Computed values

B1WC run on rhombohedral SrLi4Sb2 (R-3m), +1.5% shear strain between [1-100] and [0001] finished: energy relative to the unstrained cell = 0.333 meV/atom, shear stress = 0.313 GPa
DFT (PBEsol) run on tetragonal GeSe2 (I-42d) (remark: without LO-TO splitting) finished: highest zone-center phonon = 289 cm⁻¹
PET-MAD-S 1.6 (machine-learned potential) run on cubic Laves phase Co2Ti, +2% biaxial strain in the (110) plane (remark: without LO-TO splitting) finished: highest zone-center phonon = 382 cm⁻¹
rVV10 run on trigonal Zr3S3Se2Te (P3m1), -0.8% biaxial strain in the (0001) plane (remark: without LO-TO splitting) finished: highest zone-center phonon = 319 cm⁻¹
HSE06 hybrid DFT run on tetragonal ZnAgAu2 (P4/mmm) finished: volume = 16.7 Å³ per atom
HSE06 hybrid DFT run on monoclinic RbK3Ge2As4 (Cm) finished: formation energy = -0.46 eV per atom
DFT (PBEsol) run on hexagonal BeCsAs (P63/mmc) (remark: without LO-TO splitting) finished: highest zone-center phonon = 524 cm⁻¹
DFT (PBEsol) run on Rh4CuAl5 (P-6m2) (remark: without LO-TO splitting) finished: highest zone-center phonon = 379 cm⁻¹
DFT (PBEsol) run on V2AsC MAX phase finished: computed band gap = 0.00 eV; vs measured: band gap 0 eV (MAX phase, a metal, no gap)
DFT-LDA run on monoclinic Zn2SnRb2Te4 (C2/m) (remark: doubtful) finished: electron effective mass = 0.38 electron masses
DFT (PBEsol) run on orthorhombic Cs4Br3I (Cmmm), on the lattice of Fr4Br3I finished: static dielectric constant = 7.0
SOGGA11 run on Pd6In3Ti2Ga (Cmmm) finished: formation energy = -0.58 eV per atom
DFT (PBEsol) run on Mg2Hg2S3Se (P3m1) finished: volume = 24.8 Å³ per atom
mBEEF run on orthorhombic InLaSe3 (Pnma) finished: electron effective mass = 0.62 electron masses
PET-OMAD-S (machine-learned potential) run on tetragonal CdCu2GeSe4, -3.6% biaxial strain in the (001) plane, other dimensions held finished: lowest optical phonon at the zone centre (negative if imaginary) = 29.27 cm⁻¹
AM05 run on tetragonal Ru5Ag2 (I4/mmm) (remark: doubtful: it includes the strain energy of another functional's geometry) finished: formation energy = 0.24 eV per atom
DFT (PBEsol) run on Pt3Zn2Sb (P-3m1) finished: computed band gap = 0.00 eV
DFT-LDA run on wurtz-stannite Cu2MgSiSe4, -1.2% uniaxial strain along [010] finished: volume = 21.2 Å³ per atom; vs measured: unstrained Cu2MgSiSe4 (Pmn21): volume 21.98 Å³/atom (293 K, diffraction)
DFT (PBEsol) run on tetragonal BiNi6V (P4/mmm), -3% biaxial strain in the (001) plane, other dimensions held finished: lowest optical phonon at the zone centre (negative if imaginary) = 61.30 cm⁻¹
r2SCAN meta-GGA run on tetragonal Pd3NbMg2 (P4/mmm), +2% biaxial strain in the (100) plane (remark: doubtful) finished: energy relative to the unstrained cell = 9.553 meV/atom
PET-OMat-S (machine-learned potential) run on tetragonal AlCd2CuSe4 (I-42m) finished: shear modulus (Hill average) = 20.06 GPa, Young's modulus (Hill average) = 53.32 GPa, elastic constant C11 = 68.16 GPa, elastic constant C12 = 42.01 GPa, elastic constant C13 = 44.33 GPa, elastic constant C33 = 70.20 GPa
WC run on tetragonal TbSBr (P4/nmm) finished: magnetic moment = 2.00 μB per atom
PET-OMAD-S (machine-learned potential) run on monoclinic In2AlGaN4 (Pc) finished: volume = 13.0 Å³ per atom
DFT (PBEsol) run on tetragonal ZnMg3Se4 (I-42m) (remark: without LO-TO splitting) finished: highest zone-center phonon = 303 cm⁻¹